DFT results

At the DFT (r2SCAN) level, LuCCl (C2/m, no. 12) shows a volume per atom of 19.2 Å3/atom.
According to DFT-PBE, Ni6Si2B (P-62m) has a volume per atom of 10.3 Å3/atom. When it is measured, the volume is 10.38 Å³/atom (diffraction).
According to DFT (r2SCAN), LaScO3 (Imma) has a volume per atom of 13.3 Å3/atom. Experimentally, LaScO3 (Pnma) has a volume of 13.31 Å³/atom (diffraction).
At the DFT (r2SCAN) level, LiNO₃ (R3̄c, no. 167) shows a volume per atom of 9.4 Å3/atom.